Calculations on PbSiAs2 (I-42d) (on the lattice of CdSiAs2) with LAK yield a DOS within ~0.2 eV of E_F of 0.151 states/eV per atom.
With r2SCAN, we obtain for Ga3PBi2 (P4/mmm) (on the lattice of In3PBi2) a DOS within ~0.2 eV of E_F of 0.479 states/eV per atom.
Calculations on RuAu7 (Fm-3m, no. 225) (lattice fixed to that of RuIr7) with WC yield a net magnetic moment μ of 0.00 μ_B/atom.
With r²SCAN+rVV10, we obtain for SO2 (Fm-3m) a V/N of 9.6 Å³/atom. In the lab, SO2 (Aea2) shows a volume of 18.45 Å³/atom (143 K, diffraction).
With r2SCAN, we obtain for Cu2ZnSnS4 (Pm) a V/N of 19.9 Å³/atom. When Cu2ZnSnS4 (I-4) is measured, the volume is 20.02 Å³/atom (293 K, diffraction).
With LDA, we obtain for ordered Hg0.5Zn0.5Se0.5Te0.5 (R3m, no. 160) a V/N of 27.2 Å³/atom.
Calculations on Cu2FeAlO4 (P-3m1, no. 164) (+3% biaxial strain parallel to (10-10), zero out-of-plane strain) with HSE06 yield a largest atomic spin magnetic moment of 1.046 μ_B.
With r²SCANh, we obtain for Pb4CdS2Se3 (R3m) (at 4 GPa) a calculated energy gap of 0.85 eV.
Calculations on Zn2HgS2Te (Cm, no. 8) with WC yield a ΔH_f of -0.54 eV atom⁻¹.
With r2SCAN, we obtain for SnZnS2 (P-3m1, no. 164) a ΔH_f of -0.44 eV atom⁻¹.
Calculations on ordered WVS2.5Te1.5 (Pm, no. 6) with rev-vdW-DF2 yield a V/N of 20.8 Å³/atom.
Calculations on YAg2Si2 (I4/mmm, no. 139) with r2SCAN yield an a-axis lattice constant of 4.134 Å, a c-axis lattice parameter of 10.75 Å, a density of 6.524 g/cm^3 and a mean nearest-neighbor separation of 2.573 Å.